First-principles data

At the r²SCAN+U level, Zn2Fe9GaO16 [Pm] shows an energy of formation of -1.7 eV per atom.

According to DFT-r2SCAN, SrLaTaVO6 [Pc] has a density of 7.21 g/cm³ and a cohesive energy of 6.81 eV/atom.

At the DFT-r2SCAN level, Na7NbSiSe8 [P1] shows a density of 3.33 g/cm³, an energy above competing phases of 15 meV/atom and a cohesive energy of 3.42 eV/atom.

At the DFT-r2SCAN level, KIn2Bi3 [P-421m] shows a volume of 34 Å³ per atom.

According to DFT-r2SCAN, Na2CoSiO4 [Pc] has an energy of formation of -2.2 eV per atom.

According to DFT-r2SCAN, YPt2Si [Cmcm] has a shear modulus of 71.2 GPa and a Young's modulus of 187 GPa.

According to DFT-r2SCAN, Y2ZrO5 [I-4m2] has a volume of 14 Å³ per atom.

According to PBE, unrelaxed, Mn2CrCl6 [Pnnm] has a mean altermagnetic splitting in PBE of 0.055 eV, a largest altermagnetic splitting in PBE of 0.28 eV and a largest site moment in PBE of 4.27 μB.

According to DFT-r2SCAN, ordered Mg0.8Cd0.2Se0.2S0.8 [I-4] has a volume of 24 Å³ per atom.

At the PBEsol against the same mixture level, UMo4Ir15 [R-3m] (compare: mixture) shows an energy in PBEsol above the mixture of its competing phases of 38 meV per atom.

At the DFT-r2SCAN level, VWFe [I4mm] shows a net moment of 0.4 μB per atom.

At the DFT-HSE06 level, VReCl6 [P-31m] shows an energy of formation of -1.2 eV per atom.

According to DFT-r2SCAN, LiMnSe2 [R3m] has a largest atomic moment of 3.87 μB, a magnetisation of 0.49 T, a size of the spin polarisation at Fermi level of 100 % and a lead of parallel spins over the best other order of 40 meV per magnetic atom.

According to DFT-r2SCAN, Lu2Co5B4 [Fmmm] has an energy of formation of -0.5 eV per atom.

At the DFT-r2SCAN level, La3In [Pmmn] shows a volume of 33 Å³ per atom. In the lab, La3In (Pm-3m) shows a volume of 32.88 Å³/atom (diffraction).

According to DFT-r2SCAN, K3AsF6 [C2/m] has an energy of formation of -2.6 eV per atom.

At the DFT-r2SCAN level, Ti8Co16Ga3Ge4C2 [Fmmm] shows a largest atomic moment of 1.18 μB, a magnetisation of 0.45 T, a size of the spin polarisation at Fermi level of 100 % and a lead of parallel spins over the best other order of 109 meV per magnetic atom.

According to DFT-r2SCAN, PaMg2 [I4/mmm] (remark: the magnetic order is undecided) has a net moment of 0.4 μB per atom.

At the DFT-r2SCAN level, NaHoO2 [R-3m] shows a volume of 14 Å³ per atom.

At the HSE06, on r²SCAN's cells level, KNa2Ag3As2 [R-3m] shows a HSE06 gap's slope with pressure of -67.7 meV per GPa.

At the DFT-HSE06 level, AgIn2AsTe2 [I-4m2] shows a calculated least direct gap of 0.52 eV.

According to DFT-r2SCAN, KCrIr3P4 [P2] has a net moment of 0.0 μB per atom.

At the DFT-r2SCAN level, V4TcAs4 [I4/m] shows a net moment of 0.0 μB per atom.

At the r²SCAN+U with independent particles and r²SCAN+U's gap level, MnV2O4 [I41/a] (gap: own, wavelength: 589, thickness: 500) shows a spread of the onset of absorption between polarisations of 0.04 eV, an absorption coefficient at 589 nm of 15.85 per μm, a limiting solar efficiency of a film 500 nm thick of 30.5 % and an electronic permittivity by independent particles of 5.56.

According to DFT-r2SCAN, SrNb2O6 [Pbcn] has a net moment of 0.0 μB per atom.

According to DFT-r2SCAN, OsSi [Pm-3m] has a density of 14.33 g/cm³, an energy above competing phases of 27 meV/atom, a cohesive energy of 6.74 eV/atom and a states at Fermi level of 0.13 per eV per atom. In the lab, it shows a density of 13.98 g/cm³ (CsCl type).

At the r²SCAN+rVV10 level, Sr2CuAuAs2 [Pmma] shows a density of 6.99 g/cm³, an energy above competing phases of 3 meV/atom and a cohesive energy of 3.99 eV/atom.

At the r²SCAN+rVV10 level, UO(OH)Cl·H2O [P1] (remark: the magnetic order is undecided) shows a net moment of 0.2 μB per atom.

At the DFT-PBE level, Ru2TiSi [Fm-3m] shows a bulk modulus of 246 GPa.

At the DFT-r2SCAN level, Ca3ReN3 [P63/m] shows a largest atomic moment of 0.39 μB, a magnetisation of 0.19 T, a size of the spin polarisation at Fermi level of 94 % and a lead of parallel spins over the best other order of 52 meV per magnetic atom.

According to r²SCAN+rVV10, CdMnGa4S8 [P-4] has a volume of 22 Å³ per atom.

At the PBE+U linear response, mean field level, Tl3MnFeSe4 [P1] (transition: Néel) shows a mean-field Néel temperature by linear response of 1033 K.